We ran SevenNet-0 (machine-learned potential) on Zn2SSe (P3m1, trigonal) and found that its atomic volume is 21.9 A^3/atom.
Experiment gives Cs2NaYCl6 (Fm-3m) at ambient pressure a volume of 30.97 Å³/atom (diffraction). When Cs2NaYCl6 (P4/mmm) (at 8 GPa) is calculated with PET-OMat-S (machine-learned potential), the atomic volume is 25.7 A^3/atom.
When SnSi2O6 (C2, monoclinic) (under biaxial strain of +1.6% in the (001) plane) is calculated with rigid-ion Morse (force field), the atomic volume is 15.3 A^3/atom.
We ran r2SCAN on WMo3N4 (P-3m1, trigonal) and found that its atomic volume is 10.0 A^3/atom.
When Pb2SSe (P4/mmm, tetragonal) (under biaxial strain of -2.4% in the (110) plane) is calculated with LDA, the atomic volume is 25.1 A^3/atom.
When Ti2SiGe3 (C2, monoclinic) is calculated with PBEsol, the atomic volume is 15.1 A^3/atom.
We ran PBE on AgZn3 (P-6m2, hexagonal) and found that its atomic volume is 15.6 A^3/atom.
When Os2AgZn4Ga (R-3m) is calculated with PBE, the atomic volume is 14.7 A^3/atom.
We ran r2SCAN on GaAl3O6 (R3, rhombohedral) and found that its atomic volume is 8.8 A^3/atom.
When MgSnPbBr6 (P312) is calculated with CHGNet 0.3.0 (machine-learned potential), the atomic volume is 32.4 A^3/atom.
Experimentally, unstrained CsF (Fm-3m) has a volume of 27.11 Å³/atom (diffraction). We ran PBEsol+D3 on rock-salt cesium fluoride (under biaxial strain of +1% in the (001) plane) and found that its atomic volume is 26.2 A^3/atom.
We ran r²SCAN+D3(BJ) on PbSi2C3 (P3m1, trigonal) and found that its atomic volume is 12.8 A^3/atom.
When AlIn3O6 (R-3) (R3 order with 12% unlike pairs) is calculated with r2SCAN, the atomic volume is 11.7 A^3/atom.
When PbCdSe2 (P3m1) is calculated with PET-MAD-S 1.6 (machine-learned potential), the atomic volume is 33.7 A^3/atom.
When HfWO5 (Pmm2, orthorhombic) (under biaxial strain of +1% in the (001) plane) is calculated with r2SCAN, the atomic volume is 14.3 A^3/atom.
When Y6ScAlN8 (P2/m) is calculated with PBEsol, the atomic volume is 13.2 A^3/atom.
When unstrained WO3 (P21/c) is measured, the volume is 13.24 Å³/atom (diffraction). When tungsten(VI) oxide (Pm-3m, cubic) (uniaxial strain ∥ [001]: -3%) is calculated with vdW-DF-cx, the atomic volume is 13.5 A^3/atom.
When Mn2CoNiGe2 (P-6m2, hexagonal) is calculated with PET-OMat-S (machine-learned potential), the atomic volume is 12.4 A^3/atom.
We ran PET-MAD-S 1.6 (machine-learned potential) on hexagonal CsMgCl3 (P63/mmc) and found that its atomic volume is 28.6 A^3/atom.
When TiNbWN3 (P3m1) is calculated with PBEsol, the atomic volume is 9.9 A^3/atom.
When HgZnSeTe (R3m) (-1% uniaxial strain along [0001]) is calculated with MACE-MPA-0 (machine-learned potential), the atomic volume is 30.1 A^3/atom.
In experiments on MnS (F-43m), the volume is 21.95 Å³/atom (diffraction). When manganese(II) sulfide (P63/mmc, hexagonal) is calculated with LDA, the atomic volume is 12.3 A^3/atom.
When InScSe3 (P63/mmc) is calculated with MACE-MPA-0 (machine-learned potential), the atomic volume is 27.3 A^3/atom.
We ran PET-OMAD-S (machine-learned potential) on WZr2TaSi4 (Pmmm, orthorhombic) and found that its atomic volume is 16.1 A^3/atom.